ordered Sc$_{0.5}$Al$_{0.5}$N (space group R3m, No. 160), +2% biaxial strain in the (0001) plane
functional: r²SCAN
volume per atom: 13 Å³/atom

Ag$_8$SF$_6$ (space group R$\bar{3}$, No. 148), +0.5% biaxial strain in the (10-10) plane
functional: r²SCAN
volume per atom: 16 Å³/atom

AlK$_3$P$_2$ (space group Ibam, No. 72), +1.6% biaxial strain in the (001) plane
functional: DSH
calculated smallest direct gap: 1.912 eV

TaTi2SiC4 (space group P3m1)
functional: WC
volume per atom: 13 Å³/atom

Ni$_3$Fe$_2$Mn (space group P2/m, No. 10)
functional: PET-OMat-S (machine-learned potential)
B$_0$: 119 GPa

Ba4MgTe5 (space group R-3m)
functional: GGA-PBEsol
hole effective mass m$_h$* harmonically averaged over directions: 0.402 m0
VRH shear modulus G: 15.96 GPa
Young's modulus E in the Hill approximation: 41.48 GPa
elastic stiffness coefficient c$_{11}$: 50.53 GPa
elastic stiffness coefficient c$_{12}$: 25.02 GPa

AlGa$_3$In$_4$P$_8$ (space group P$\bar{4}$m2, No. 115)
functional: evGW@r2SCAN
calculated band gap: 2.1 eV

SrLa2O4 (space group C2/m)
functional: HSE06+D3(BJ)
calculated band gap: 3.6 eV

SrCo2Pb2 (space group I4/mmm)
functional: HSE
calculated band gap: 0.0 eV

delafossite CuGaO2 (space group R-3m)
functional: HISS
lowest zone-centre optic mode frequency (negative when imaginary): 132.4 cm⁻¹

Ba2AuAlO4 (space group P4/mmm)
functional: HSE
calculated smallest direct gap: 3.175 eV

Mo$_2$NbHfC$_4$ (space group Pmm2, No. 25)
functional: rev-vdW-DF2
DOS within ~0.2 eV of E$_F$: 0.448 states/eV per atom

AgPS$_3$ (space group Immm, No. 71)
functional: r²SCAN
volume per atom: 25 Å³/atom
observed: AgPS3 (C2/m): volume 21.13 Å³/atom (diffraction)

PtZnTiMg (space group F$\bar{4}$3m, No. 216)
functional: MACE-MPA-0 (machine-learned potential)
volume per atom: 16 Å³/atom

ZnMg$_2$C$_3$N$_6$ (space group C2/m, No. 12), at 16 GPa
functional: r²SCAN
lowest zone-centre optic mode frequency (negative when imaginary): 157.1 cm⁻¹
one-third of the trace of the high-frequency dielectric tensor: 3.845
n$_{avg}$ (long-wavelength limit, mean over directions): 1.961

ZrHf$_2$S$_2$Se$_4$ (space group C2/m, No. 12)
functional: r2SCAN+D3(BJ)
hole effective mass m$_h$* harmonically averaged over directions: 0.402 m0

InRhTiMg (space group F$\bar{4}$3m, No. 216)
functional: PET-OMAD-S (machine-learned potential)
polycrystalline longitudinal sound velocity: 4.783 km/s
v$_t$ (polycrystal): 2.086 km/s
Debye temperature from elastic constants: 276.0 K

Sn$_3$Rh$_3$Zr$_3$Li$_2$Na (space group Imm2, No. 44)
functional: LAK
remark: doubtful
hole effective mass m$_h$* harmonically averaged over directions: 0.644 m0

Ti$_2$InTlO$_7$ (space group C2, No. 5)
functional: r2SCAN+D3(BJ)-ATM
hole effective mass m$_h$* harmonically averaged over directions: 1.353 m0
largest normal-mode wavenumber at the simulation cell's Brillouin-zone center: 867.3 cm⁻¹
excess enthalpy over a mechanical mixture of C2/m In$_2$Ti$_2$O$_7$ and C2/m Tl$_2$Ti$_2$O$_7$: -1.053 meV/atom

RuSrBa$_2$O$_6$ (space group I4/m, No. 87), -1.5% biaxial strain in the (001) plane
functional: SOGGA11
remark: not the ground state
net magnetic moment μ: 0.2 μB/atom

15R-silicon carbide (space group R3m, No. 160), -0.8% uniaxial strain along [11-20]
functional: HSE
lowest zone-centre optic mode frequency (negative when imaginary): 168.9 cm⁻¹

Hf$_2$H$_4$Se$_3$S (space group Cm, No. 8)
functional: rVV10
remark: doubtful
electron band mass: 0.51 m0

methane (CH$_4$) (space group C2/c, No. 15)
functional: HSE06+D3
calculated smallest direct gap: 9.365 eV

PdNi2Al (space group P4/mmm)
functional: LDA
net magnetic moment μ: 0.1 μB/atom